Simulation summary

Pb₃Ti₂O₇ [Cmc2₁] by HSE06 => computed smallest direct gap 3.49 eV
LiCuMgSiO4 [C2221] by HSE06 => computed smallest direct gap 3.68 eV, ρ 3.48 g/cm^3, energy relative to the most stable decomposition products 57 meV/atom
SnO₂ [Pbca] by HSEsol => computed smallest direct gap 3.28 eV, computed electronic band gap Eg with SOC included 3.28 eV, ρ 6.78 g/cm^3, energy relative to the most stable decomposition products 61 meV/atom; vs measured: SnO2 (P42/mnm): band gap = 3.7 eV (n-type); SnO2 (cassiterite, P42/mnm): density = 7 g/cm³ (synthetic); SnO2 (tetragonal, P42/mnm): band gap = 3.54 eV (300 K)
Si2ON2 [Imm2] by HSE06 => computed smallest direct gap 6.41 eV
Ba2V3O8 [Pba2] by r²SCAN+U => computed smallest direct gap 1.00 eV
TiO(NO3)2 [Fdd2] by HSE06 => computed smallest direct gap 4.63 eV, ρ 2.65 g/cm^3, energy relative to the most stable decomposition products 87 meV/atom
Tl₂ZrO₅ [Pnma] by HSE06 => computed smallest direct gap 1.72 eV, computed electronic band gap Eg with SOC included 1.53 eV
Hf₅W₃O₁₉ [C2] by HSE06 => computed smallest direct gap 3.82 eV
delafossite CuTaN2 [R-3m] by HSE06 => computed smallest direct gap 1.75 eV, computed electronic band gap Eg with SOC included 1.45 eV; vs measured: optical gap = 1.5 eV (powder, diffuse reflectance)
garnet-type La₃Lu₂Ga₃O₁₂ by HSE06 => computed smallest direct gap 4.76 eV, computed electronic band gap Eg with SOC included 4.72 eV
Sr₄PbO₅ [I4] by HSEsol => computed smallest direct gap 4.01 eV, computed electronic band gap Eg with SOC included 3.48 eV, ρ 6.32 g/cm^3, energy relative to the most stable decomposition products 19 meV/atom
KScSe₂ [P6₃/mmc] by HSE06 => computed smallest direct gap 3.15 eV, computed electronic band gap Eg with SOC included 2.20 eV, ρ 3.84 g/cm^3, energy relative to the most stable decomposition products -117 meV/atom
Lu₄Sn₃O₁₂ [P1̄] by HSE06 => computed smallest direct gap 4.46 eV, computed electronic band gap Eg with SOC included 4.37 eV, ρ 8.64 g/cm^3, energy relative to the most stable decomposition products 12 meV/atom
La₂TiO₅ [C2/c] by HSE06 => computed smallest direct gap 5.81 eV, ρ 5.02 g/cm^3, energy relative to the most stable decomposition products 38 meV/atom; vs measured: La2TiO5 (Pnma): density = 5500 kg/m³
HfSi₂N₄ [P3̄m1] by HSE06 => computed smallest direct gap 2.64 eV, computed electronic band gap Eg with SOC included 2.06 eV
In₂SnTe [I4̄2d] by r²SCANh => computed smallest direct gap 0.45 eV, ρ 5.46 g/cm^3, energy relative to the most stable decomposition products -4 meV/atom